Calculated properties

rev-vdW-DF2 run on MgTl2C2 in P-3m1 finished: volume = 17.0 Å³/atom
PBE run on ordered Ga0.5Al0.5Sb0.75As0.25 in R3m finished: volume = 28.5 Å³/atom
PBE run on Ga3P2Sb in Imm2 finished: bulk modulus = 63 GPa
PBE run on WSnC2 in P3m1 finished: volume = 14.8 Å³/atom
RPBE run on ScAlO3 in Cm (remark: doubtful) finished: hole mass (harmonic mean over directions) = 1.653 m_e
r2SCAN+D3(BJ) run on NbMo3S8 in Pmm2, +2.4% biaxial strain in the (010) plane finished: lattice constant a = 3.292 Å, lattice constant b = 12.07 Å, lattice constant c = 5.704 Å, density = 4.668 g/cm³, mean distance to the nearest neighbour = 2.427 Å, shortest distance from S to its first shell of neighbours = 2.417 Å
PBEsol run on MgZnAsCl in P3m1 finished: volume = 25.5 Å³/atom
HSE06@PBE run on GeSi5 in P2/m finished: theoretical band gap = 1.09 eV
PBEsol run on HfSi3O8 in C2/m, at the lattice parameters of GeSi3O8 finished: mean electron mass = 0.86 m_e
PBE run on ZrTa5C6 in P-3m1, biaxially strained by -2% in the (0001) plane finished: strain normal to the (0001) plane = 1.418 %
r²SCAN run on Sr2TiNbO6 in P4/mmm, biaxially strained by +2.4% in the (100) plane finished: volume = 13.0 Å³/atom
PET-OMat-S (machine-learned potential) run on Nb3W4Mo in Cmm2 finished: shear modulus (Hill average) = 84.41 GPa, Young's modulus (Hill average) = 225.9 GPa, Poisson's ratio (Hill average) = 0.338, longitudinal speed of sound in a polycrystal = 5.024 km/s, transverse speed of sound in a polycrystal = 2.485 km/s, elastic Debye temperature = 323.9 K
PBE run on Rh2Sn in Pnma finished: density of states within about 0.4 eV of the Fermi level = 0.778 states/eV per atom
GW (G0W0@PBE) run on Mg2C in Fm-3m finished: theoretical band gap = 1.23 eV
SevenNet-0 (machine-learned potential) run on Sr2CaO3 in P-3m1 (remark: without LO-TO splitting) finished: top optical phonon = 418 cm-1
PBEsol run on ordered Ta0.5Nb0.5InSe2 in P-6m2 finished: volume = 23.0 Å³/atom
rev-vdW-DF2 run on Pt3SSe5 in P3m1 finished: lattice constant a = 3.752 Å, lattice constant c = 14.85 Å, density = 9.287 g/cm³, mean distance to the nearest neighbour = 2.514 Å
SevenNet-l3i5 (machine-learned potential) run on KLaZr2O6 in I-42m, biaxially strained by +2.4% in the (001) plane finished: volume = 14.8 Å³/atom
HSE06@PBE run on HfGeSi4N8 in Pm, +0.75% uniaxial strain along [010] finished: theoretical band gap = 4.16 eV
PBE run on WSiC2 in P63mc, +3% biaxial (0001) strain at constant perpendicular cell length (remark: without LO-TO splitting) finished: top optical phonon = 681 cm-1
PBEsol run on Co3Ir2Si10 in R-3m finished: density of states within about 0.4 eV of the Fermi level = 0.339 states/eV per atom
PET-OMat-S (machine-learned potential) run on Mo2TiCrN4 in P2/m finished: highest zone-centre vibration of the computed cell = 598.7 cm⁻¹
SCAN run on bcc Ti finished: volume = 17.0 Å³/atom; vs observed: volume = 17.68 Å³/atom (298 K, diffraction)
rigid-ion Morse (force field) run on rock-salt ZnO, biaxially strained by +1.5% in the (001) plane finished: volume = 9.2 Å³/atom; vs observed: unstrained ZnO (P63mc): volume = 11.80 Å³/atom (diffraction)
r2SCAN+rVV10 run on ZrSnS4 in I-4 (remark: doubtful) finished: hole mass (harmonic mean over directions) = 1.069 m_e
PBE run on ZrGa2-type TiAl2, ε_[010] = -2%, uniaxial finished: density of states within about 0.2 eV of the Fermi level = 0.442 states/eV per atom, energy relative to the unstrained cell = 3.703 meV/atom, uniaxial stress, positive in tension = -3.607 GPa
LDA run on TiVO4 in P21/c, biaxially strained by +0.5% in the (001) plane finished: longest distance from O to its first shell of neighbours = 1.952 Å, strain normal to the (001) plane = -0.396 %
RPBE run on GaVC2 in P63mc finished: hole mass (harmonic mean over directions) = 0.545 m_e
revTPSS run on FePO4 in Cmcm (remark: doubtful: it includes the strain energy of another functional's geometry) finished: energy of formation = -1.75 eV/atom; vs observed: FePO4 (heterosite, Pnma): formation enthalpy = -299.6 kcal/mol
vdW-DF-cx run on theta-CuGa2, biaxially strained by -2.25% in the (001) plane (remark: doubtful) finished: energy relative to the unstrained cell = 8.544 meV/atom
PET-MAD-S 1.6 (machine-learned potential) run on ordered Mg0.4Zn0.6S0.8Se0.2 in R3m, +4.5% biaxial (0001) strain at constant perpendicular cell length finished: energy relative to the unstrained cell = 37.34 meV/atom, mean in-plane stress, positive in tension = 5.636 GPa
optB88-vdW run on Ruddlesden-Popper Sr2TiO4 (remark: doubtful: the result may have an error that comes from the set-up or the analysis) finished: lowest optical phonon at the zone centre (negative if imaginary) = -107.5 cm⁻¹